Task: estimate the the study of a defect (r2SCAN, against HSE06's band edges) result for a vanadium atom occupying a tungsten lattice site in W4Sr7O19 (space group C2/m).
Answer: defect formation energy E_f (EF at midgap, most favorable chemical potentials) 0.98 eV

Q: What does r2SCAN+rVV10 give for the (041) surface plane of CuBa4 (space group Cmce)?
A: The surface energy σ is 0.44 J/m2.

Task: estimate the r2SCAN result for ThBa2S4 (space group Pbam).
Answer: theoretical band gap Eg 2.90 eV

Task: estimate the r2SCAN result for a neutral vacancy on the zinc sublattice (V_Zn) in Zn2SiSe4 (space group I-4).
Answer: total magnetic moment difference (cell with one vacancy minus perfect cell) 2 μ_B

Q: What does r2SCAN give for Fe6Si2B (space group P-62m)?
A: The maximum magnetic moment on an individual atom is 2.45 μ_B, the saturation magnetization is 1.61 T, the absolute value of the spin polarization at EF is 47 % and the energetic preference for ferromagnetism over the lowest-lying alternative ordering is 61 meV per magnetic atom.

Task: estimate the r2SCAN result for Ca6Co6IBr2 (space group P-6m2) (remark: the magnetic order is undecided).
Answer: maximum magnetic moment on an individual atom 1.63 μ_B, saturation magnetization 0.23 T, absolute value of the spin polarization at EF 1 % and energetic preference for ferromagnetism over the lowest-lying alternative ordering 0.0 meV per magnetic atom

Q: What does r2SCAN give for SnCdAg2SeS3 (space group Pc)?
A: The ε_elec from r2SCAN is 7.00.

Task: estimate the r2SCAN result for TaV2 (space group P63/mmc).
Answer: D_calc 10.51 g cm⁻³, ΔE vs. competing phases -70 meV atom⁻¹, atomisation energy per atom 5.87 eV/atom and N(EF) 0.74 per eV per atom

Task: estimate the derived from a search for surface states (r2SCAN) result for zinc-blende gallium phosphide.
Answer: fraction of the bulk semilocal band gap retained at the surface 72 %

Task: estimate the an optimally tuned hybrid result for magnesium cyanamide (space group R-3m).
Answer: theoretical band gap Eg 6.52 eV

Task: estimate the r2SCAN result for ZnNi2O5 (space group C2/m).
Answer: volume 10.6 Å3/atom

Q: What does the study of adsorption in HSE06+D4 (starting from r2SCAN's structures) give for the (0001) surface plane of Pt3Sc5 (space group P6_3/mcm)?
A: The adsorption energy E_ads of CO calculated using HSE06 with the D4 dispersion correction is -2.64 eV.

Task: estimate the HSE06 result for Tl2B2Se7 (space group C2/c).
Answer: theoretical smallest direct band-gap energy Eg,dir 2.21 eV and theoretical fundamental gap including spin–orbit effects 2.06 eV

Task: estimate the r2SCAN result for MgCdSi2P4 (space group I-4).
Answer: volume 21.0 Å3/atom

Task: estimate the r2SCAN+rVV10 result for TaSc2N3 (space group Pnma).
Answer: formation energy from the elements -1.97 eV/atom

Q: What does r2SCAN, for its lowest face give for Sc3NaS4 (space group P6_3/mmc)?
A: The surface energy is 0.63 J/m2 and the work function is 1.69 eV.

Q: What does r2SCAN give for a neutral vacancy on the sulfur sublattice (V_S) in Mo3Li2S4 (space group P1)?
A: The total magnetic moment difference (cell with one vacancy minus perfect cell) is 0.00 μ_B.

Q: What does r2SCAN give for IrRu3O8 (space group Immm)?
A: The volume is 10.5 Å3/atom.

Q: What does HSE06 give for ZnCu2GeTe3S (space group Cm)?
A: The theoretical band gap Eg is 0.60 eV.

Q: What does r2SCAN give for Ti5NbO12 (space group C2/m)?
A: The particle elongation (Gibbs–Wulff construction) is 1.77, the flatness of the equilibrium crystal habit is 1.14, the largest {hkl} Wulff area fraction is 42 %, the average surface energy γ_avg of the Wulff particle is 0.796 J/m2, the formation energy of a 5 nm nanoparticle is -3.150 eV/atom and the Wulff shape sphericity Ψ is 0.81.

Task: estimate the r2SCANh result for SnBi8Si7O28 (space group Cm).
Answer: formation energy from the elements -2.12 eV/atom

In experiments on LaNbO4 (monoclinic fergusonite, C2/c), the band gap is 4.35 eV (powder, UV-vis diffuse reflectance).
Q: What does r2SCAN give for lanthanum niobate (space group P2_1/c)?
A: The theoretical band gap Eg is 3.87 eV.

Q: What does r2SCAN give for Tl3CdMg4 (space group P4/mmm)?
A: The volume is 23.2 Å3/atom.

Q: What does r2SCAN give for Ni3P2 (space group C2/m)?
A: The shear modulus is 70 GPa and the E is 185 GPa.

Q: What does r2SCAN give for Zr3C2H (space group P-3m1) (remark: the magnetic order is undecided)?
A: The net spin moment is 0.10 μB/atom.

Q: What does DD-r2SCANH with spin-orbit coupling give for YCuW2O8 (space group P2/c)?
A: The DD-r²SCANH Eg(min. direct) − Eg(fundamental) is 0.13 eV.

Task: estimate the r2SCAN result for TlNb6Te8 (space group P-3).
Answer: net spin moment 0.00 μB/atom

Task: estimate the r2SCAN result for Y4NaSe5 (space group Immm).
Answer: formation energy from the elements -2.01 eV/atom

Task: estimate the r2SCAN result for Sr3Ga3N5 (space group P-1).
Answer: formation energy from the elements -0.77 eV/atom

Task: estimate the r2SCAN result for Co2MnGe (space group Fm-3m).
Answer: shear modulus 108 GPa and E 277 GPa

Task: estimate the r2SCAN+rVV10 result for the (10-1) surface plane of MnNi2Te3 (space group P2_1/m).
Answer: E_vac − EF 4.79 eV

Q: What does r2SCAN, harmonic give for TaSi (space group Cmcm)?
A: The min. optical phonon freq. at Γ (DFT-r2SCAN, neg. if imag.) is 146 cm⁻¹, the highest q = 0 phonon frequency from the analytic part of the r2SCAN dynamical matrix is 471 cm⁻¹, the lowest cell-doubling phonon frequency (r2SCAN, negative if imaginary) is -55 cm⁻¹, the frequency of the leading phonon instability in r²SCAN (negative, 0 if no mode is unstable) is -55 cm⁻¹ and the highest r2SCAN phonon frequency is 490 cm⁻¹.